First-principles data

tin diselenide (SnSe2) (Pa-3, #205), no spin by r2SCAN+rVV10 → mean atomic volume 29.0 Å^3/atom [experimental value: SnSe2 (P-3m1): volume = 25.73 Å³/atom (diffraction)]
NaFeMoO5 (P3m1, #156) by r2SCAN+U → mean atomic volume 13.7 Å^3/atom
MoCuAsS (R3m, #160) by r2SCAN+rVV10 → E_f -0.38 eV atom⁻¹
(H3O)LiSO4 (Pna2_1, #33) by r²SCAN → mean atomic volume 9.9 Å^3/atom
LiAgSn2F10·2H2O(011) slab (P1, #1) by r²SCAN (remark: perhaps lowered by a distortion) → surface energy per unit area 0.29 J/m2
CoTi2WN5 (P-1, #2) by r²SCAN → mean atomic volume 10.5 Å^3/atom
CuZnGaSe2S (C222, #21), light: 638, lifetime: 1, gap: HSE06, bands: semilocal by a photovoltaic cell's simulation (drift-diffusion, with HSE06's gap and AMSET on r2SCAN's bands) → monochromatic cell efficiency η at 638 nm 47.7 %, Voc under 638 nm laser irradiation 1.19 V, short-circuit responsivity under a 638 nm laser 501 mA/W, FF (laser, λ = 638 nm) 80 %
Cu3InO6 (P2/m, #10) by r²SCAN → mean atomic volume 11.8 Å^3/atom
BaAg2Se2 (I4_1/amd, #141) by r²SCAN → mean atomic volume 29.7 Å^3/atom
thallium hexafluorosilicate (Tl2SiF6) (Fm-3m, #225) by r2SCAN+rVV10 → E_f -2.89 eV atom⁻¹
SrY2ZnO5 (Imm2) by r²SCAN → E_f -3.12 eV atom⁻¹
cubic SRO, double counting: following, bands: pbesol, kelvin: 600 by PBEsol+DMFT at 600 K with no U on the anions → minimum of the magnetic-ion character at the VBM and at the CBM (DMFT, 0 if gapless or if the gap is set by a wide band) 0.00 %
WGa (P4/nmm, #129) by r²SCAN → E_f 0.09 eV atom⁻¹
SmScFe2Si2 (P4/nmm) by r²SCAN (remark: 4f moments left out) → net spin moment 0.75 μB per atom
MnTa7Nb8S8 (P4mm, #99) by vdW-DF3-opt2 (remark: the magnetic order is undecided) → net spin moment 0.07 μB per atom
Rh5Sn3 (Pbam, #55) by r²SCAN → E_f -0.40 eV atom⁻¹
Cu2SiO3(SeO3) (P2_1/c, #14) by HSE06+D3 → net spin moment 0.00 μB per atom
MgInSiN3 (Pna2_1, #33) by r²SCAN → net spin moment 0.00 μB per atom
HfAlC (P3, #143) by PBEsol → crystallographic density Dx 8.75 g/cc, total DOS at the Fermi energy 0.12 per eV per atom
K2Hg3Sn2 (R-3m, #166) by r2SCAN+rVV10 → G-modulus 4 GPa, Young's modulus 11 GPa
W7Mo (Im-3m) by r²SCAN → crystallographic density Dx 18.06 g/cc, energy relative to competing phases 8 meV atom⁻¹, cohesive energy per atom 7.67 eV atom⁻¹, total DOS at the Fermi energy 0.38 per eV per atom
Zr3C (P3m1, #156) by r²SCAN → crystallographic density Dx 6.24 g/cc, energy relative to competing phases 17 meV atom⁻¹, total DOS at the Fermi energy 0.43 per eV per atom
γ-triphosphorus pentanitride (Imm2, #44) by r²SCAN → net spin moment 0.00 μB per atom
Cr2Mn3H5(10-12) slab (P-3m1, #164) by r²SCAN → surface energy per unit area 1.13 J/m2